{"compound": "SnK3RbO3", "space_group": "P1", "method": "HSE06", "calculated energy gap [eV]": 2.49}
{"compound": "MgLuLiTe3", "space_group": "R3m", "method": "HSE06", "calculated energy gap [eV]": 1.91}
{"compound": "RhNbO4", "space_group": "Cmcm", "method": "HSE06", "calculated energy gap [eV]": 1.41}
{"compound": "CaGeF6", "space_group": "Fm-3m", "method": "r2SCAN0", "calculated energy gap [eV]": 10.37}
{"compound": "AuLu2TlSe4", "space_group": "R-3m", "method": "HSE06", "calculated energy gap [eV]": 1.99}
{"compound": "LuB4", "space_group": "P4/mbm", "method": "r2SCAN", "calculated energy gap [eV]": 0.00}
{"compound": "NiLiO2", "space_group": "C2/m", "method": "r2SCAN+U", "calculated energy gap [eV]": 0.00, "measured": "NiLiO2 (R-3m): band gap = 0.4 eV (powder)"}
{"compound": "SrCu2", "space_group": "P6/mmm", "method": "r2SCAN", "calculated energy gap [eV]": 0.00}